Calculated properties

| compound | symmetry | case | theory | remark | result | experiment |
|---|---|---|---|---|---|---|
| product complex of the gas-phase ligand exchange Cu(P(CH3)3)(acac) + AlH3 → CuH(P(CH3)3) + AlH2(acac) | - | singlet; acac: acetylacetonate | ωB97X-D3(BJ) | - | Cu-O distance (bond that the reaction breaks) 3.50 Å; Cu-O Mayer bond order (bond that the reaction breaks) 0.00; Al-H distance (bond that the reaction breaks) 1.86 Å; Al-H Mayer bond order (bond that the reaction breaks) 0.42; Cu-H distance (bond that the reaction forms) 1.63 Å; Cu-H Mayer bond order (bond that the reaction forms) 0.51 | - |
| LiIrIn2 | Fm-3m | - | RPBE | - | lattice constant a 6.5944 Å | a = 6.464 Å (diffraction) |
| BH3 adsorbed on Ir(211) | - | - | r2SCAN+rVV10//rev-vdW-DF2 | the same calculation in rev-vdW-DF2 missed its lab check; some starts fell apart, so it may be short-lived | adsorption energy (negative if bound) -2.79 eV | - |
| pair of neutral Fe and Lu atoms in vacuum | - | lowest-energy state found, ratio of the interatomic potential to the unscreened nuclear repulsion | scalar-relativistic r2SCAN | not checked against measurements | screening function (1.3 Å apart) 0.00107; screening function (1.4 Å apart) 0.000616; screening function (1.5 Å apart) 0.000331; screening function (1.6 Å apart) 0.000162; screening function (1.8 Å apart) -4.24e-05; screening function (2 Å apart) -0.000104 | - |
| pair of neutral Ga and Lu atoms in vacuum | - | lowest electronic state identified | scalar-relativistic r2SCAN | - | energy of the next electron configuration found above the lowest (1.2 Å apart) 0.47 eV; energy of the next electron configuration found above the lowest (1.3 Å apart) 0.35 eV; energy of the next electron configuration found above the lowest (1.4 Å apart) 0.18 eV; energy of the next electron configuration found above the lowest (1.5 Å apart) 0.01 eV; energy of the next electron configuration found above the lowest (1.6 Å apart) 0.23 eV; energy of the next electron configuration found above the lowest (1.8 Å apart) 0.23 eV | - |
| W_In defect near the interface between amorphous HfO2 and the amorphous In3GaZn2O8 beneath it | - | at a depth of 1.3 Å in amorphous In3GaZn2O8 from interface 1 | HISS | one site in one model; one charge is only metastable; the glass itself may hold the carrier; includes a wider rearrangement of the stack; the same calculation in HSE06 missed its lab check | transition level above valence band of amorphous In3GaZn2O8 (+2/+1) 3.23 eV | - |
| TiN/Ga0.67Sc0.33N/TiN stack in short circuit ((0001)-oriented wurtzite film, Ti-terminated (111) electrodes) | - | film thickness 8 cation layers, ordered zigzag chains of the minor cation, B1-TiN constrained to the film's in-plane lattice, one domain | r2SCAN+rVV10 | not checked against measurements; an interface reacted | out-of-plane electric field in the film (negative if it opposes the polarization) -4.1 MV/cm | - |
| HfSiO4 | I41/amd | Si on Hf's site, charge +2, spin 1, about C1 symmetry, nucleus: O with 1 Si at 1.67 Å and 1 Hf at 2.15 Å, 2.85 Å from the atom with the most spin | PBEsol on HSE06 geometries | a lower, rearranged state exists | isotropic ¹⁷O hyperfine coupling a -12.1 MHz; axial ¹⁷O hyperfine coupling b (A∥ = a + 2b) -36.6 MHz; quadrupole coupling eQVzz/h of ¹⁷O -6.78 MHz; net spin on the atom (in its Voronoi cell) 0.535 electrons | - |
| a-InGaZnO (In:Ga:Zn = 2:1:1) | - | O atom (bonded to 2 In and 1 Ga; to 2 In, 1 Ga and 1 Zn without the defect; 3.11 Å from the defect) at an O vacancy holding one H (charge -1; as H on metal; the missing O was bonded to 2 Ga and 1 Zn; nearest metals Ga at 1.7 Å, Ga at 1.9 Å, Zn at 2.4 Å, Ga at 2.6 Å and Ga at 3.7 Å) | LAK on r2SCAN geometries | such values missed their lab check; a learned potential made the glass; the structure isn't a minimum in HSE06; metals trap two of the electrons, and in HSE06 such forms are almost never as stable as charge +1 | quadrupole coupling C_Q of ¹⁷O 5.12 MHz | - |
| a-Al2O3 slab with 7.2 surface OH per nm² | - | reaction O-H* + MoCl5 → O-MoCl4* + HCl at a full inhibitor layer of hexanethiol (bound by HexSH + OH* → C6H13S* + H2O; 4.5 per nm²), surface cell area 1.11 nm² | rev-vdW-DF2//r2SCAN+rVV10 | not checked against measurements; from a constrained structure, not a true saddle; one patch of a glass that a learned potential made; the slab has a lower form | transition-state energy (relative to the separated reactants) 1.73 eV; activation barrier (from the adsorbed state) 2.22 eV; shift of the transition-state energy by the inhibitor (inhibited less uninhibited surface, each at its best site) 2.74 eV | - |
| Al2O3-covered, arsenic-terminated GaAs(001) | - | mean line of the regular Ga atoms inside the GaAs in a stack | r2SCAN ΔSCF on HSE06 geometries | one small model of the interface | difference of the Ga 2p binding energy from that of gaseous GaCl3 (the solid's counted from the valence band maximum of GaAs, and the gas's from the vacuum level) -9.45 eV | - |
| reaction of NH3 with SiH2(GeH3)2 in water to give SiH2(NH2)(GeH3) and GeH4 | - | un-ionized molecules at 1 M in pure water, without explicit solvation | PBE0-D3(BJ)/SMD//B3LYP-D4 | checked against only a few measurements | Gibbs energy of reaction at 25 °C -7.1 kJ/mol | - |
| Si–N bond-breaking reaction between H3PO4 and Si(NH2)3-NH2 (silicon nitride in the cluster approximation) under aqueous conditions | - | 3 additional explicit waters, etchant concentration 1 mol/L, associative mechanism, alternative to the lowest-energy path located | ωB97M-V/C-PCM//B3LYP-D4 | this method missed its lab check; ωB97M-V's Si-N barriers are far below those from measured etch rates | Gibbs energy barrier at 25 °C (largest rise from the reactants or any minimum reached first) 42.1 kJ/mol | - |
| the reaction Rh(acac)(cod)* + O* → Rh(cod)* + CH3C(O)2CHC(CH3)O* on Rh(111) | - | acac: acetylacetonate, cod: 1,5-cyclooctadiene | r2SCAN+rVV10//rev-vdW-DF2 | the same calculation in rev-vdW-DF2 missed its lab check; the saddle is only one stage's, and another may be higher; DFT didn't follow the whole path; the slab's lower magnetic state isn't used | activation barrier from the separately adsorbed reactants 1.39 eV | - |
| polar Pca2₁ HfO2 with cation-site fractions of 6.25% La and 6.25% Nb | - | stress-free, one Hf28La2Nb2O64 SQS, monodomain, 1 = long axis, 3 = polarization direction with fluorite as the nonpolar reference | r2SCAN | not checked against measurements | elastic constant C11 332 GPa; elastic constant C22 392 GPa; elastic constant C33 380 GPa; elastic constant C23 130 GPa; elastic constant C13 99 GPa; elastic constant C12 131 GPa | - |
| clean RuAl(110) | - | C atom (bonded to H and 2 C, and to Ru of the surface; one of 2 alike) of intact adsorbed pyrrole, adsorbed at a surface density of 1.00 × 10¹⁴ per cm² | r2SCAN+rVV10 | - | bond length C-H 1.08 Å; shortest bond length C-C 1.43 Å; longest bond length C-C 1.48 Å; bond length C-Ru (to the surface) 2.20 Å; height above the adsorbate-free surface's top heavy atom 2.2 Å | - |